HSE predicts that a neutral aluminum-on-gallium antisite defect (Al$_{\mathrm{Ga}}$) in monoclinic In$_3$Ga$_2$AlSb$_6$ (P2) (24-atom cell, from the pure elements) (remark: doubtful: it includes the strain energy of another functional's geometry) has a formation enthalpy of -0.11 eV.
r²SCAN predicts that a neutral copper-on-titanium antisite defect (Cu$_{\mathrm{Ti}}$) in tetragonal MgTi$_2$Pt$_2$CuZn$_2$ (P-4m2) (32-atom cell, from the pure elements) has a formation enthalpy of 1.25 eV.
GGA-PBEsol predicts that orthorhombic Ta$_5$Nb$_3$Co (Imm2) has a cell volume per atom of 16.7 Å³/atom.
GGA-PBEsol gives the monoclinic Ta$_3$Mo$_8$(0 0 1) surface (C2/m) (11.9 Å film) a N(E) within ~0.2 eV of E$_F$ of 0.779 states/eV per atom.
DFT-LDA predicts that tetragonal Sr$_2$AgCuO$_4$ (P4/mmm) has a heat of formation of -2.08 eV/atom.
HSE predicts that a neutral Y-on-Ga antisite in Y2GaSi2 (P4/mbm) (30-atom cell, from the pure elements) (remark: doubtful: it includes the strain energy of another functional's geometry) has a formation enthalpy of 0.08 eV.
GGA-PBEsol gives the monoclinic Y$_2$Cr$_2$CSi$_2$(1 0 0) surface (C2/m) (4.3 Å film) a work function Φ of 3.73 eV.
HSE gives a neutral nitrogen-site vacancy (v$_{\mathrm{N}}$) (5-fold site) in orthorhombic Ca$_2$VN$_3$ (Cmc2$_1$) (36-atom cell, from the pure elements) a formation enthalpy of 3.00 eV.
r²SCAN+D3(BJ)-ATM gives a neutral palladium-site vacancy (v$_{\mathrm{Pd}}$) (site 1 of 5) in tetragonal VPd$_{14}$Ga (P4/mmm) (32-atom cell, from the pure elements) a formation enthalpy of 1.41 eV.
r²SCAN predicts that a (001)-oriented surface of cubic NaRhF₆ (Fm3̄m, no. 225) (12.5 Å film) (remark: doubtful: the run may have ended in a false, metastable or unconverged electronic or spin state) has a N(E) within ~0.2 eV of E$_F$ of 0.439 states/eV per atom and a spin polarization near the Fermi level of -100 %.
SevenNet-l3i5 (machine-learned potential) gives the monoclinic Ca$_2$Ni$_2$Ge(1 0 0) surface (C2/c) (8.9 Å film) a specific surface energy of 0.62 J m⁻².
r²SCAN+D3(BJ) predicts that a two-dimensional structure of 2H-TaS$_2$ (4 layers) has a work function Φ of 6.08 eV. Measurements on TaS2 (P63/mmc) find a work function of 5.6 eV.